compound & space group & system & functional & bulk modulus [GPa] & expt. \\
\hline
SnSi$_{4}$ & Imm2 & - & r²SCAN & 82 & - \\
Rb$_{2}$UO$_{4}$ (rubidium monouranate) & Cmmm & - & SevenNet-l3i5 (machine-learned potential) & 32 & - \\
WC-type MoN & P-6m2 & - & GGA-PBEsol & 379 & MoN (P63mc): bulk modulus 360 GPa (polycrystal, ultrasonic velocities) \\
Y$_{5}$P & R-3m & - & SevenNet-l3i5 (machine-learned potential) & 43 & - \\
SnO$_{2}$ (tin(IV) oxide) & I-42d & - & MACE-MPA-0 (machine-learned potential) & 22 & SnO2 (P42/mnm): bulk modulus 212.3 GPa (single crystal, 298 K, ultrasonic pulse superposition) \\
Ga$_{3}$Zn$_{4}$AgY$_{2}$ & P-4m2 & - & GGA-PBEsol & 90 & - \\
Zr3Nb3Ir2 & Pmm2 & - & r²SCAN & 186 & - \\
ScInPbBr6 & P312 & - & GGA-PBEsol & 17 & - \\
W$_{2}$TiTa & Fm-3m & - & GGA-PBEsol & 234 & - \\
AuCuCs$_{2}$Cl$_{6}$ & I4/mmm & - & GGA-PBEsol & 19 & - \\
Rh5PtAl6 & Cmmm & - & r²SCAN & 212 & - \\
Mn$_{2}$CrMgB$_{4}$ & Pmmm & - & SevenNet-l3i5 (machine-learned potential) & 197 & - \\
PtRbCsC$_{2}$ & P3m1 & - & GGA-PBEsol & 39 & - \\
Cu2SiS2Te & Imm2 & on the lattice of Cu2GeS2Te & GGA-PBEsol & 66 & - \\
HgFr$_{4}$P$_{2}$ & R-3m & - & r²SCAN & 14 & - \\
Al$_{4}$Pd$_{5}$La & P4/mmm & - & PET-OMat-S (machine-learned potential) & 120 & - \\
YMg$_{3}$Te$_{4}$ & Cmmm & - & GGA-PBEsol & 49 & - \\
Pb2SnHgTe4 & P2/m & - & MACE-MPA-0 (machine-learned potential) & 38 & - \\
Ni$_{3}$PdTi$_{2}$HfSb$_{4}$ & Pm & - & GGA-PBEsol & 112 & - \\
Cu$_{4}$Au$_{3}$Rh & I4/mmm & - & HSE06 & 151 & - \\
InNaAsH & P6$_{3}$mc & - & GGA-PBEsol & 30 & - \\
ZnPd$_{3}$Sc$_{2}$Si$_{4}$ & P-4m2 & - & MACE-MPA-0 (machine-learned potential) & 128 & - \\
Ga$_{2}$Ir$_{3}$Nb & P4/mmm & P = 5 GPa & HSE06 & 293 & - \\
Cu2HgSnSeS2Te & Cm & - & r²SCAN & 61 & - \\